DFT results

[PBE+D3(BJ)] 1T-tantalum disulfide, 2D slab, 4 layers: E_vac − EF = 5.12 eV; vs experiment: TaS2 (P-3m1): work function = 5.2 eV
[DFT (PBE)] TaP₄ (001) in C2/c, #15, 5.5 Å film: E_vac − EF = 5.12 eV